Computed values

Within AM05, a nanosheet of GaSbBr6 is found to have a conduction band minimum below the vacuum level of 4.26 eV.
Within SevenNet-l3i5 (machine-learned potential), Pb3Si3N8 (R3) (remark: without LO-TO splitting) is found to have a highest-frequency Γ mode without LO–TO splitting of 883 cm^-1.
Within HSE06, triclinic TaNbP2 (P1) (remark: doubtful: it includes the strain energy of another functional's geometry) is found to have an E − E(C2 ordering) of -0.061 meV/atom.
monoclinic HfTaC2 (P2/m) was studied in PBE, where its V/N equals 11.8 Å^3/atom.
As measured, CaS (Fm-3m) at ambient pressure has a band gap of 4.43 eV. Within GW (G₀W₀@LDA), rock-salt CaS (under 3 GPa pressure) is found to have a calculated energy band gap of 4.08 eV.
Within r2SCAN, rhombohedral NaLuS2 (R-3m) is found to have a CBM effective mass of 0.50 m₀.
A sheet of TiWS2Se2 was studied in rSCAN, where its density of states N(E) averaged over approximately EF ± 0.2 eV equals 0.537 states/eV per atom.
Pb2HfSnO6 (Fm-3m) was studied in SCAN, where its CBM effective mass equals 0.29 m₀.